DFT results

B2 TiRu [Pm-3m, cubic] / PW91 / volume: 14.6 Å³/atom; vs experimental value: volume 14.47 Å³/atom (diffraction)
w-BN [P63mc, hexagonal], pressurized to 6 GPa / GW (G₀W₀@PBE) / calculated E_g (direct): 10.33 eV; vs experimental value: BN (hexagonal layered, P63/mmc): smallest direct gap 6.36 eV (film, 300 K, photocurrent excitation spectroscopy)
rock salt CsF, pressurized to 2 GPa / GGA-PBEsol (remark: doubtful) / direction-averaged CLTE at 300 K: 22.45 ppm/°C / average Grüneisen parameter at 300 K: 1.507; vs experimental value: CsF (NaCl structure, Fm-3m) at ambient pressure: linear thermal expansion coefficient 33.6 10⁻⁶/K (250 K), Grüneisen parameter 1.49 (298 K, thermal expansion data)
hexagonal AgCl [P63mc, hexagonal] / MACE-MPA-0 (machine-learned potential) / volume: 28.1 Å³/atom; vs experimental value: AgCl (Fm-3m): volume 21.33 Å³/atom (diffraction)
rock salt BaSe [Fm-3m, cubic] / GGA-PBEsol / bulk modulus B_0: 40 GPa; vs experimental value: bulk modulus 41.5 GPa
CaAl2Si2-type BaCd2As2 [P-3m1] / optB88-vdW / volume: 28.8 Å³/atom
Sm-type Li, shear strain of +2.25% between the [11-20] and [0001] directions / AM05 / mean density of states in a window of roughly ±0.2 eV centred on E_F: 0.503 states/eV per atom / ⟨v_F⟩: 7.708 10⁵ m/s
trigonal Al3Pt2 [P-3m1, trigonal], -0.5% [0001] uniaxial strain / GGA-PBE / volume: 16.4 Å³/atom
cubic Al4Sb3P [P-43m, cubic] / GGA-PBEsol / Voigt–Reuss–Hill shear modulus: 32.39 GPa / aggregate Young's modulus Y (VRH): 82.42 GPa / maximum zone-centre phonon frequency ω_max of the modelled cell: 363.5 cm^-1 / mixing enthalpy with respect to F-43m AlSb and F-43m AlP: 46.34 meV/atom / Poisson's ratio ν_H in the Hill approximation: 0.273 / Vickers hardness H_V from an empirical formula: 4.890 GPa
WTa2Pt [P4/mmm] / PET-OMat-S (machine-learned potential) / bulk modulus B_0: 236 GPa
orthorhombic CdMg2 [Cmcm, orthorhombic] / PET-OMAD-S (machine-learned potential) / bulk modulus B_0: 43 GPa
Ta2Co [I4/mcm] / r²SCAN / volume: 15.3 Å³/atom; vs experimental value: volume 15.49 Å³/atom (diffraction)
AlB2-type ZrB2 / GGA-PBE / mean density of states in a window of roughly ±0.4 eV centred on E_F: 0.096 states/eV per atom
rock salt MgS, +3% axial strain along [001] at fixed cross-section / revPBE+D3(BJ) / strain energy: 7.372 meV/atom / applied uniaxial stress (σ > 0 for tension): 4.574 GPa
rock salt NbC [Fm-3m, cubic], -0.8% (001) biaxial strain / revPBE / mean density of states in a window of roughly ±0.2 eV centred on E_F: 0.368 states/eV per atom / ⟨v_F⟩: 8.047 10⁵ m/s / strain energy: 3.327 meV/atom / average of the two in-plane principal stresses (tension taken as positive): -5.745 GPa
AgSn [I41/amd] / LDA / mean density of states in a window of roughly ±0.2 eV centred on E_F: 0.341 states/eV per atom / ⟨v_F⟩: 10.80 10⁵ m/s